[PBE+D3(BJ)] ordered Sn₀.₂₅Ge₀.₇₅ (P3m1), P-on-Ge substitution (next to 1 Ge and 3 Sn), 1 out of 27: electronic DOS in a window of about ±0.4 eV centered on the Fermi energy = 0.147 states/eV per atom
[DFT (PBEsol)] rutile vanadium(IV) oxide (001) surface, thickness t = 4.2 Å: average nearest-neighbor distance = 1.799 Å, height difference between the highest and lowest nuclei in the film = 2.709 Å, minimum interatomic distance = 1.792 Å
[HSEsol] Ti2Sn2S7Se (P3m1): theoretical largest Eg near the Fermi energy = 0.376 eV, theoretical HOMO-LUMO energy gap ΔEHL = 0.376 eV
[DFT-LDA] ordered ZrSnS₁.₅Se₂.₅ (P1), Br-on-Se substitution (site 4 of 5), 1 out of 10 (remark: doubtful: it includes the strain energy of another functional's geometry): substitution energy E_sub = -0.69 eV
[DFT (PBE)] ordered Si₀.₈₇₅Ge₀.₁₂₅ (Cm), In-on-Ge substitution, 1 out of 4: substitution energy E_sub = 1.24 eV
[r2SCAN+D3(BJ)] GeSe2 (I-42d), (110) surface, 12.9 Å film: electron affinity χ = 4.70 eV
[DFT (PBEsol)] MnP (Pnma), (100) surface, 5.1 Å film: electronic DOS in a window of about ±0.2 eV centered on the Fermi energy = 0.711 states/eV per atom, spin polarization near EF = -16.68 %, maximum local spin moment = 2.184 μ_B
[DFT (PBE)] MoGeSi (I4mm): unit-cell edge length a = 3.277 Å, lattice parameter c = 8.084 Å
[r2SCAN meta-GGA] rutile germanium(IV) oxide (100) surface (P4₂/mnm), thickness t = 13.3 Å: surface energy per unit area = 1.19 J/m2
[PBE+D3(BJ)] ordered AlAs₀.₅Sb₀.₅ (P3m1), P-on-As substitution, 1 out of 9: theoretical largest Eg near the Fermi energy = 0.249 eV, theoretical HOMO-LUMO energy gap ΔEHL = 0.249 eV
[DFT (PBE)] Cu4SnN4 (P-43m): electronic DOS in a window of about ±0.4 eV centered on the Fermi energy = 0.741 states/eV per atom
[r2SCAN+rVV10] Fe₂PtPd (100) surface (I4/mmm), thickness t = 3.8 Å: electronic DOS in a window of about ±0.2 eV centered on the Fermi energy = 0.722 states/eV per atom, spin polarization near EF = -64.76 %, maximum local spin moment = 3.323 μ_B
[DFT (PBEsol)] 18R-zinc monosulfide, Cu-on-Zn substitution (site 6 of 6), doped with 5.56% copper: unit-cell edge length a = 3.778 Å, lattice parameter c = 55.67 Å, average distance from the impurity site to the 4 nearest atoms = 2.267 Å, per-atom volume change ΔV/V0 = -0.766 %
[DFT-LDA] TiMoCo (Ima2), (010) surface, 11.7 Å film (remark: doubtful: it includes the strain energy of another functional's geometry): surface energy per unit area = 3.01 J/m2
[HSE06@PBE] GaAlO₃ (R3c): theoretical smallest direct gap = 5.758 eV [experimental value: GaAlO3 (alloy, R-3c): band gap 6.45 eV (film, XPS energy-loss onset)]
[DFT (PBEsol)] ordered Hf₀.₅Ti₀.₅O₂ (I4₁md): average ε∞ = 6.177, long-wavelength refractive index n∞ averaged over polarisation directions = 2.485, ne − no = 0.170 [experimental value: Hf0.5Ti0.5O2 (orthorhombic, Pbcn): refractive index 2.08 (film, at 550 nm, as deposited, XPS Hf:Ti 0.48:0.52)]
[SevenNet-0 (machine-learned potential)] ordered Zr₀.₆Ti₀.₄N (C2/m): atomic volume = 11.3 A^3/atom
[DFT (PBE)] HfZr₂Se₆ (P3̄m1), neutral Hf vacancy, pure-element reservoirs, 36-atom supercell (remark: doubtful: it includes the strain energy of another functional's geometry): E_form = 6.75 eV
[DFT-LDA] TiW₂ (100) surface (C2/m), thickness t = 7.8 Å: theoretical band gap = 0.00 eV
[DFT (PBEsol)] ordered In₀.₈Al₀.₂As (Cm): atomic volume = 27.2 A^3/atom
[PET-MAD-S 1.6 (machine-learned potential)] niobium(IV) selenide (NbSe₂) (P6₃/mmc), two-dimensional crystal, number of layers: 1 (remark: doubtful: it includes the strain energy of another functional's geometry): E_form = -0.96 eV/atom
[optB86b-vdW] ordered PbS₀.₅Se₀.₅ (R3̄m), neutral S self-interstitial, pure-element reservoirs, 28-atom supercell (remark: doubtful: it includes the strain energy of another functional's geometry): E_form = 1.51 eV
[MACE-MPA-0 (machine-learned potential)] InGaO₃ (R32), neutral H interstitial defect, pure-element reservoirs, 40-atom supercell: E_form = 0.27 eV
[DFT (PBE)] ε-Ag3Sn (Pmmn), (100) surface, 9.8 Å film: average nearest-neighbor distance = 2.963 Å, height difference between the highest and lowest nuclei in the film = 7.405 Å, minimum interatomic distance = 2.941 Å